Computed values

At the PBEsol level, zinc orthostannate [#141] (at 9 GPa) (remark: without LO-TO splitting) shows a top optical phonon of 688 cm⁻¹. Experiment gives Zn2SnO4 (inverse spinel, Fd-3m) at ambient pressure a highest zone-centre phonon of 667 cm⁻¹ (ceramic, 300 K, Raman spectroscopy).
At the HSE06 level, Pd3O8 [#148] shows a calculated band gap of 0.00 eV.
According to r2SCAN, ordered Zn0.75Cd0.25S0.25Se0.5Te0.25 [#1] (-0.8% uniaxial strain along [001]) has an energy relative to the unstrained cell of 0.332 meV/atom and a uniaxial stress, positive in tension of -0.539 GPa.
According to AM05, Cu4Sn [#87] has a density of states within about 0.2 eV of the Fermi level of 0.255 states/eV per atom.